When silicon substituting for indium (Si(In)) in tetragonal ordered Sc0.5In0.5N (P4/mmm) (1 in 8) is calculated with GGA-PBE, the calculated gap between filled and empty levels is 0.000 eV.
When a sheet of monoclinic HfSnSe3Te (Cm) (2 layers) is calculated with WC, the density of states within about 0.2 eV of the Fermi level is 0.217 states/eV per atom.
We ran PET-OMat-S (machine-learned potential) on rhombohedral NiSnAs2 (R3m) and found that its shear modulus (Hill average) is 14.84 GPa, its Young's modulus (Hill average) is 41.41 GPa, its elastic constant C11 is 90.76 GPa, its elastic constant C12 is 56.67 GPa, its elastic constant C13 is 49.50 GPa and its elastic constant C33 is 98.87 GPa.
When antifluorite Li2Se is calculated with PBE+D3, the volume is 17.2 Å³/atom. In experiments on it, the volume is 18.05 Å³/atom (diffraction).
When tetragonal ordered Mg0.5Zn0.5O (P4/mmm) is calculated with r²SCAN, the volume is 9.5 Å³/atom.
When the orthorhombic FeCo2 (001) surface (Cmcm) (10.2 Å film) is calculated with vdW-DF-cx (remark: doubtful: it includes the strain energy of another functional's geometry), the surface energy is 2.81 J/m2.
When cubic MnPd2Li (Fm-3m) is calculated with r²SCAN, the net magnetic moment is 1.15 μB/atom.
When a neutral interstitial hydrogen atom (H(i)) in trigonal TaMoN2 (P3m1) (32-atom cell) is calculated with r²SCAN, the density of states within about 0.4 eV of the Fermi level is 0.356 states/eV per atom.
When P substituting for S (3-fold site) in a sheet of Bi2S3 (8.33% P) is calculated with DFT-LDA, the net spin moment of the cell is 0.985 μB and the largest spin moment on one atom is 0.327 μB.
We ran DFT-LDA on neutral antimony on the germanium site (Sb(Ge)) (site 2 of 2) in trigonal ScGe2SbTe5 (P3m1) (36-atom cell, from the pure elements) (remark: doubtful) and found that its formation energy is 0.65 eV.
When cation-ordered wurtzite Zn3WN4 is calculated with r²SCAN (remark: doubtful), the mean electron effective mass is 0.83 m_e.
We ran PBE0@PBE on a sheet of orthorhombic ordered WS1.5Te0.5 (Pmn21) (2 layers) and found that its calculated smallest direct gap is 1.953 eV.
We ran GGA-PBEsol on a sheet of VCrCl6 and found that its mean distance to the nearest neighbour is 2.329 Å, its height between the outermost atoms is 2.665 Å, its lattice constant a is 5.983 Å, its mean distance from Cr to its 6 nearest neighbours is 2.326 Å and its mean distance from V to its 6 nearest neighbours is 2.350 Å.
When a neutral Si-on-Ge antisite in Si4GeC3 (P-43m) (32-atom cell, from the pure elements) is calculated with GGA-PBEsol, the formation energy is -0.27 eV.
When a neutral Co-on-Mg antisite (next to 4 Co and 8 Ni) in Mg2Co3Ni3C2 (P-4m2) (40-atom cell) is calculated with r²SCAN, the density of states within about 0.4 eV of the Fermi level is 0.535 states/eV per atom, the spin polarisation near the Fermi level is -28.84 %, the net spin moment of the cell is 20.88 μB and the largest spin moment on one atom is 2.208 μB.
When the orthorhombic Li2SiO3 (110) surface (Cmc21) (4.6 Å film) is calculated with PBE+D3(BJ), the calculated band gap is 4.04 eV.
When the face-centered cubic Au (111) surface (14.2 Å film) is calculated with PBE+D4 (remark: doubtful: it includes the strain energy of another functional's geometry), the surface energy is 1.33 J/m2. As measured, Au (fcc, Fm-3m) has a mean surface energy of 1.4 J/m² (solid surface tension).
When SrPdAuGe2 (F222) is calculated with r²SCAN, the volume is 20.6 Å³/atom.
When a (110)-oriented surface of periclase (MgO) (9.0 Å film) is calculated with PBEsol+D3(BJ), the surface energy is 3.04 J/m2. In the lab, MgO (Fm-3m) shows a surface energy of 1.2 J/m² (single crystal, solid-vapour).
When Zr substituting for Ti in TiTaSi4 (F222) (1 in 6) is calculated with GGA-PBE, the lattice constant a is 4.844 Å, the lattice constant b is 8.372 Å, the lattice constant c is 8.651 Å, the mean distance from the doped site to its 14 nearest neighbours is 2.898 Å and the change in volume per atom is 1.306 %.
When the löllingite-type RuAs2 (100) surface (8.2 Å film) is calculated with GGA-PBE, the calculated band gap is 0.00 eV. As measured, bulk RuAs2 (Pnnm) has an optical gap of 0.8 eV (300 K, direct, approximate).
We ran r²SCAN on the (110) surface of SnPtSe4 (Imma) (8.2 Å film) (remark: doubtful: it includes the strain energy of another functional's geometry) and found that its surface energy is 0.47 J/m2.
We ran GGA-PBEsol on tetragonal ordered Mg0.5Cd0.5Te (I-42d) and found that its lattice constant a is 6.460 Å, its lattice constant c is 12.95 Å, its density is 4.815 g/cm³, its mean distance to the nearest neighbour is 2.793 Å and its shortest distance between two atoms is 2.786 Å.
We ran rev-vdW-DF2 on a sheet of PbO (Pmn21) (1 layer) and found that its cleavage energy is 0.28 J/m2.
We ran r2SCAN+D3(BJ)-ATM on the monoclinic NbVO5 (010) surface (Cm) (7.4 Å film) and found that its surface energy is 0.61 J/m2.
We ran PBE+D3(BJ) on rhombohedral NbSSe (R3m) and found that its lattice constant a is 3.356 Å, its lattice constant c is 18.23 Å, its density is 5.712 g/cm³, its mean distance to the nearest neighbour is 2.506 Å and its mean spacing of the layers is 6.077 Å.
When trigonal Ge7C (P-3m1) is calculated with GGA-PBEsol, the lattice constant a is 3.829 Å and the lattice constant c is 25.37 Å.
When Ge5Si3C4 (Pm) is calculated with GFN1-xTB (tight binding), the density of states within about 0.4 eV of the Fermi level is 0.066 states/eV per atom, the shear modulus (Hill average) is 59.90 GPa and the Young's modulus (Hill average) is 151.9 GPa.
When monoclinic ordered Al0.25Ga0.75As (Cm) is calculated with DFT-LDA, the energy of mixing from GaAs and AlAs in the P63mc structure is 2.091 meV/atom.
We ran DFT-LDA on bismuth substituting for hafnium (Bi(Hf)) (site 2 of 2) in orthorhombic ordered Hf0.75Zr0.25N (Imm2) (16.7% Bi) and found that its density of states within about 0.4 eV of the Fermi level is 0.273 states/eV per atom.
When the (10-10) surface of 4H-SiC (P63mc) (10.7 Å film, hydrogen-capped) is calculated with HSE06@PBE, the calculated band gap is 3.57 eV. Experiment gives bulk SiC (4H, P63mc) a band gap of 3.2 eV (300 K).
We ran optB86b-vdW on the (11-20) surface of Cd2SSe (R-3m) (6.0 Å film) and found that its calculated band gap is 0.00 eV.